AM05 gives ScAl4P3Se3 in Pmm2 a theoretical band gap of 0.6 eV.

DFT-LDA predicts that orthorhombic AgCNS in Pnnm, No. 58 (-2% isotropic strain within the (001) plane) has a theoretical band gap of 2.0 eV. As measured, AgCNS (C2/c) has a band gap of 3.4 eV (powder, nanostructure, diffuse reflectance).

r2SCAN-L predicts that HfIn4Ta in P4/mmm, No. 123 (+1% isotropic strain within the (001) plane) has a volume of 23 Å³/atom.

MS0 gives HfNbSe3Te in P3m1, No. 156 (remark: doubtful: it includes the strain energy of another functional's geometry) a formation energy of -0.9 eV/atom.